Simulation summary

r2SCAN predicts that monoclinic Ag2BiGaGeO6 [No. 5] has a theoretical band-gap energy of 2.42 eV.
Experimentally, unstrained Al2Au (Fm-3m) has a band gap of 0 eV (a metal, no gap). HSEsol predicts that purple plague (Al2Au) [No. 225] (+2% isotropic strain within the (111) plane) has a theoretical band-gap energy of 0.00 eV.
As measured, unstrained SnO (P4/nmm) has a band gap of 0.7 eV. B3PW91 gives SnO [Pmn21] (+2.25% shear strain between [100] and [001]) a theoretical band-gap energy of 2.51 eV.
In experiments on unstrained Al5O12Y3 (Ia-3d), the optical gap is 6.9 eV (295 K, host exciton peak). HSE06 predicts that cubic Al5O12Y3 [No. 230] (lattice parameters set to Y3Fe5O12 values) has a theoretical band-gap energy of 6.11 eV.
HSE06 gives triclinic Cd2S3Se3Zn4 [No. 1] a theoretical band-gap energy of 2.34 eV.
In the lab, unstrained AgInSe2 (chalcopyrite, I-42d) shows a band gap of 1.24 eV. PBEsol gives chalcopyrite AgInSe2 [No. 122] (+0.8% uniaxial strain parallel to [001]) a theoretical band-gap energy of 0.00 eV.
mBEEF gives ZnWO4 [P2/c] (at 20 GPa) a theoretical band-gap energy of 3.18 eV.
r2SCAN predicts that orthorhombic Al3LaPd2RhY2 [No. 38] (lattice parameters set to LaY2RhPd2Sn3 values) has a theoretical band-gap energy of 0.00 eV.
ωB97X gives trigonal Hg4Mg2SSe5 [No. 156] a theoretical band-gap energy of 4.47 eV.
HSE06 gives tetragonal GeRb2Se4Zn [No. 125] a theoretical band-gap energy of 2.40 eV.
In the lab, SrTiO3 (Pm-3m) shows a band gap of 3.2 eV (298 K). GW (G0W0 from PBE) predicts that cubic SrTiO3 [Pm-3m] has a theoretical band-gap energy of 3.31 eV.
HSE06 predicts that cubic BLaPd3 [No. 221] (lattice parameters set to YbPd3B values) has a theoretical band-gap energy of 0.00 eV.